Computed values

Within PET-OMat-S (machine-learned potential), NaYbS2 [R-3m] is found to have an atomic volume of 22.2 Å³/atom. Experiment gives it a volume of 21.68 Å³/atom (293 K, diffraction).
Within PBE+D3(BJ), WReS4 [P-6m2] is found to have an atomic volume of 17.2 Å³/atom.